Simulation summary

| Formula | Space group | System | Theory | Remark | Result | experiment |
|---|---|---|---|---|---|---|
| HgBaGeSe₄ | #40 | shear strain of +1.8% between the [001] and [010] directions | DFT (PBEsol) | - | calculated smallest valence-to-conduction band gap at the same k-point 1.273 eV | unstrained HgBaGeSe4 (Ama2): band gap 2.49 eV (powder) |
| Li2SrTaNbO7 | P4/nmm | - | DFT (PBE) | doubtful: it includes the strain energy of another functional's geometry | relative energy vs. P4/mmm ordering 0.025 meV atom⁻¹ | - |
| ordered Zr₀.₇₅Hf₀.₂₅O₂ | #38 | -3% axial strain along [100] at fixed cross-section | PW91 | - | calculated smallest valence-to-conduction band gap at the same k-point 4.146 eV | - |
| CuAu-ordered GaP₀.₅As₀.₅ | - | biaxial ε_∥ = +1.6%, (001) plane | MACE-MPA-0 (machine-learned potential) | - | average volume per atom 23 A^3/atom | - |